Formula & Space group & Case & Theory & Computed direct band gap [eV] & observed \\
\hline
MgGeSe$_{2}$ & No. 164 & - & N12-SX & 1.359 & - \\
CsNa2BiBr6 & R3 & -1.2% biaxial strain in the (0001) plane & HSE06 & 4.501 & - \\
Fr$_{6}$H$_{2}$BrCl$_{3}$ & No. 8 & - & HSE06 & 3.602 & - \\
ScYAlN$_{3}$ & No. 164 & constrained to the ScInAlN$_{3}$ lattice & HSE06 & 1.975 & - \\
SiC & Imm2 & - & GLLB-SC & 2.335 & SiC (3C, F-43m): smallest direct gap 6.0 eV (298 K) \\
SnSi$_{2}$Ge$_{3}$ & No. 119 & uniaxial strain ∥ [001]: -2% & HSE06 & 0.710 & - \\
BaCd$_{2}$O$_{3}$ & No. 164 & constrained to the SrCd$_{2}$O$_{3}$ lattice & LDA & 1.315 & - \\
ZnPbF$_{6}$ & No. 148 & - & HSE06 & 3.350 & - \\
Cs$_{2}$O & No. 164 & - & HSE06 & 2.713 & Cs2O (R-3m): smallest direct gap 2.2 eV (powder, 4.2 K, optical absorption) \\
LuSi2NbO8 & I-4m2 & - & HSE06 & 4.454 & - \\
rhombohedral BaTiO$_{3}$ & No. 160 & ε$_{biax}$ = +1.6% in the (11$\bar{2}$0) plane, all other strains zero & HSE06 & 4.598 & unstrained BaTiO3 (tetragonal, P4mm): smallest direct gap 3.13 eV (single crystal, 298 K, from k^2 extrapolation, optical absorption edge) \\
ordered Ge$_{0.25}$Si$_{0.75}$C & No. 115 & uniaxial strain ∥ [001]: -3% & r²SCAN & 1.635 & - \\
sphalerite ZnTe & - & uniaxial [110] strain of +2.4%, laterally clamped & RS-DDH & 1.842 & unstrained ZnTe (F-43m): band gap 2.26 eV (bulk) \\
Li$_{2}$BeSiTe$_{4}$ & No. 82 & P = 4 GPa & r²SCAN & 2.003 & - \\
ordered Ga$_{0.75}$Al$_{0.25}$Sb$_{0.5}$P$_{0.5}$ & No. 35 & - & HSE06 & 0.961 & - \\
ZnSnF$_{6}$ & No. 148 & biaxially strained by -1.5% in the (0001) plane & r2SCAN+D3(BJ) & 4.686 & - \\